We ran r2SCAN shifted to the HSE06 gap on Dy3NiGaSe7 (space group P63) and found that its static index of refraction (electronic only) is 2.73, its high-frequency relative permittivity is 7.43, its refractive index at 589 nm is 3.01, its birefringence in the long-wavelength limit is 0.048, its refractive-index anisotropy at 589 nm is 0.123 and its direct absorption edge (α = 1 μm⁻¹) is 2.32 eV.
We ran r2SCAN meta-GGA on V2CoGa (space group P4/mmm) and found that its average Bader volume per V atom is 11.0 Å3, its average Bader volume per Co atom is 14.0 Å3 and its average Bader volume per Ga atom is 15.0 Å3.
We ran r2SCAN meta-GGA on BaPdF6 (space group R-3m) and found that its r2SCAN gap without SOC is 2.52 eV.
We ran r2SCAN meta-GGA on K3BiO3 (space group I-43m) and found that its oxygen 2p occupation number per atom is 5.1 and its centre of gravity of the occupied O 2p states with respect to the top of the valence band is -1.13 eV.
We ran r2SCAN+rVV10 on TlCuZrTe3 (space group P21/m) and found that its ΔE_hull is 9 meV/atom, its E_coh is 4.00 eV/atom, its density is 7.09 g/cc and its formation enthalpy with spin-orbit coupling is -0.640 eV/atom.
We ran r2SCAN meta-GGA on LaGa4Al (space group Cmcm) and found that its CIELAB lightness is 88, its a* is 0.00, its yellowness (b*) is 4 and its CIELAB chroma is 4.
When AlSnSbO6 (space group P-31c) is calculated with r2SCAN meta-GGA, the m_e* (DOS) is 0.27 m₀, the 300 K effective density of conduction-band states N_C is 3.5e+18 cm⁻³, the energy separation to the next conduction band is 2.42 eV, the effective mass of holes is 5.2 m₀, the DOS effective mass m*_DOS (holes) is 16 m₀ and the VB effective density of states at 300 K is 1.6e+21 cm⁻³.
When beta-NiUO4 is calculated with r2SCAN+U, the splitting between the top valence band and the next same-spin band is 0.04 eV.
When Mn2RuIr6 (space group P-1) is calculated with r2SCAN meta-GGA, the shortest Ir–Ir bond length is 2.66 Å, the NN Mn–Ir separation is 2.67 Å and the NN Mn–Ru separation is 2.67 Å.
When BaAgSF (space group P4/nmm) is calculated with GW (G0W0@r2SCAN), the theoretical bandgap energy is 2.83 eV.
When Y2Al (space group Cmcm) is calculated with r2SCAN meta-GGA, the NN Y–Al separation is 3.08 Å.
When K4AgPu3Se8 (space group R-3m) is calculated with r2SCAN+rVV10, the magnitude of the Pu spin magnetic moment with spin-orbit coupling is 4.27 Bohr magnetons and the net spin magnetisation including spin-orbit coupling is 12.60 μB per formula unit.
When C4H6N4O3S2 (space group P-1) is calculated with r2SCAN+rVV10, the cell volume per atom is 10.3 Å^3/atom. When it is measured, the volume is 10.81 Å³/atom (100 K, diffraction).
When Lu2NS (space group P63/mmc) is calculated with r2SCAN meta-GGA, the interband imaginary permittivity ε″ at 3 eV is 4.5 and the interband imaginary permittivity ε″ at 5 eV is 4.2.
We ran r2SCAN meta-GGA on Ba2ZnSi3 (space group Fmmm) and found that its bare intraband plasma frequency ħω_p is 2.69 eV, its smallest principal value of unscreened ħω_p is 1.60 eV, its lowest bulk plasmon energy is 11.31 eV, its total solar absorptance of an opaque surface is 60 %, its luminous transmittance of a 10 nm thick film is 36 % and its hyperbolic bandwidth is 0.00 eV.
We ran r2SCAN+rVV10 on C12H10CdN6O3 (space group P-1) and found that its hole effective mass along the a axis is 9.3 m₀, its hole effective mass along a direction 13° from [01−1] is 18 m₀ and its hole effective mass along a direction 12° from [011] is 39 m₀.
When Ba2MgZn4In3 (space group P-4m2) is calculated with r2SCAN meta-GGA, the ρλ along the worst axis is 21.4 ×10⁻¹⁶ Ω m².
We ran r2SCAN meta-GGA on SrY2Ni4Ga2 (space group C2/m) (remark: metallic, and in good metals electrons carry most of the heat) and found that its Pugh ratio (K/G) is 2.59, its longitudinal sound velocity is 4.60 km s⁻¹, its transverse wave speed c_T is 2.33 km s⁻¹, its average acoustic velocity is 2.61 km s⁻¹, its Θ_D is 293 K and its minimum lattice contribution to the thermal conductivity is 0.73 W m⁻¹ K⁻¹.
When baddeleyite TiO2 is calculated with r2SCAN meta-GGA, the titanium 3d occupation number per atom is 1.9, the centre of gravity of the occupied Ti 3d states with respect to the top of the valence band is -3.44 eV, the oxygen 2p occupation number per atom is 4.9 and the centre of gravity of the occupied O 2p states with respect to the top of the valence band is -2.79 eV.
When In2Te3 (space group Imm2) is calculated with r2SCAN+rVV10, the m_e* (DOS) is 0.12 m₀, the 300 K effective density of conduction-band states N_C is 1e+18 cm⁻³, the energy separation to the next conduction band is 1.41 eV, the effective mass of holes is 0.63 m₀, the DOS effective mass m*_DOS (holes) is 1.3 m₀ and the VB effective density of states at 300 K is 3.7e+19 cm⁻³. In experiments on In2Te3 (F-43m), the hole mass is 1.23 m_e (300 K).
We ran r2SCAN meta-GGA on LaIrZn2 (space group R3m) and found that its interband imaginary permittivity ε″ at 0.5 eV is 89, its interband imaginary permittivity ε″ at 0.75 eV is 41, its interband imaginary permittivity ε″ at 1 eV is 33, its interband imaginary permittivity ε″ at 1.25 eV is 30, its interband imaginary permittivity ε″ at 1.5 eV is 25 and its interband imaginary permittivity ε″ at 2 eV is 18.
When Sc4NiRu2Zn (space group R-3m) is calculated with r2SCAN meta-GGA, the abs(C_Q) for Ru is 11.8 MHz, the highest Ru NQR frequency is 3.53 MHz, the electric field gradient V_zz at Zn is -0.38 ×10²¹ V/m², the η of the EFG at Zn is 0.00, the abs(C_Q) for Zn is 1.13 MHz and the highest Zn NQR frequency is 0.338 MHz.
We ran r2SCAN meta-GGA on ZrCoRuSn (space group F-43m) and found that its plasma frequency is 2.99 eV, its root-mean-square Fermi velocity is 3.99 ×10⁵ m/s and its ρλ is 23.4 ×10⁻¹⁶ Ω m².
We ran r2SCAN meta-GGA on NbNi9Si2 (space group P4/mmm) and found that its cell volume per atom is 11.0 Å^3/atom.
When Sr2BiFeO6 (space group P21/c) is calculated with r2SCAN+U, the elastic stiffness constant C44 is 84.1 GPa, the elastic stiffness constant C55 is 77.8 GPa, the elastic stiffness constant C66 is 63.1 GPa, the elastic stiffness constant C15 is 2.5 GPa, the elastic stiffness constant C25 is 3.6 GPa and the elastic stiffness constant C35 is -5.2 GPa.
We ran r2SCAN meta-GGA on Sc5PdAl4 (space group P4/mmm) and found that its absorption cross section per unit volume of a small sphere in water from 400 to 700 nm is 16 μm²/μm³ and its absorption cross section per unit volume of a small sphere in water from 700 to 1350 nm is 4.2 μm²/μm³.
We ran r2SCAN + spin-orbit coupling on Mn5Ge3 (space group P63/mcm) and found that its magnetization due to electron spin is 1.60 T. In experiments on it, the saturation magnetisation is 1.343 T (bulk material).
When LaMgCo (space group P-1) is calculated with r2SCAN meta-GGA, the T_MFA is 420 K, the Curie–Weiss temperature is 420 K and the magnon band width is 396 meV.
When C12H30N2O7 (space group R3) is calculated with r2SCAN+rVV10, the average Bader volume per C atom is 7.3 Å3, the average Bader volume per H atom is 5.4 Å3, the average Bader volume per O atom is 15.5 Å3 and the average Bader volume per N atom is 8.3 Å3.
We ran r2SCAN meta-GGA on TaNb6Mo5 (space group Cmmm) and found that its bare intraband plasma frequency ħω_p is 6.72 eV, its smallest principal value of unscreened ħω_p is 6.15 eV, its lowest bulk plasmon energy is 10.74 eV, its quasi-static Q_LSPR (−ε_1/ε_2) at 633 nm is 0.15, its total solar absorptance of an opaque surface is 31 % and its luminous transmittance of a 10 nm thick film is 19 %.
When Ti5Rh3 (space group P4/mmm) is calculated with r2SCAN meta-GGA, the ⟨ε_2^inter⟩ (800–2500 nm) is 43.
When SrGa2Sn2 (space group I4/mmm) is calculated with r2SCAN meta-GGA, the ⟨ε_2^inter⟩ (800–2500 nm) is 11.